We ran HSE06 hybrid DFT on the (11-20) surface of AlPt6Ba2P in No. 166 (13.1 Å film) (remark: doubtful: it includes the strain energy of another functional's geometry) and found that its γ_surf is 1.05 J/m². When Ir_Si in rutile-type SiO2 (1 in 16) is calculated with PBE0, the theoretical largest energy gap near the Fermi level is 3.538 eV, the theoretical energy gap between occupied and unoccupied states is 2.540 eV, the net spin magnetization integrated over the cell is 1 μ_B and the max. atomic spin moment ms is 0.697 μ_B. When undoped SiO2 (P42/mnm) is measured, the optical gap is 8.75 eV (single crystal, 290 K, optical absorption threshold). When W5Ta4 in No. 139 is calculated with r2SCAN+SOC, the electronic density of states near the Fermi level (within about 0.4 eV) is 0.672 states/eV per atom. When V_As⁰ (site 4 of 6) in Al3In4PAs6 in No. 160 (42-atom cell, from the pure elements) is calculated with OFR2 (remark: doubtful: it includes the strain energy of another functional's geometry), the formation energy E_f is 2.40 eV. We ran HSE06+D3 on a freestanding sheet of Sc2Se3 in No. 166 (2 layers) and found that its cleavage energy is 0.23 J/m². We ran r2SCAN+SOC on V_Al⁰ in SnAl3Ga2Sr5 in No. 187 (33-atom cell) and found that its electronic density of states near the Fermi level (within about 0.4 eV) is 0.322 states/eV per atom. We ran PET-MAD-S 1.6 (machine-learned potential) on the (010) surface of Sn5Sr in No. 71 (6.9 Å film) and found that its γ_surf is 0.59 J/m². When SrB2C2 in No. 140 is calculated with HLE17, the hole conductivity effective mass (directional harmonic mean) is 0.544 m_e.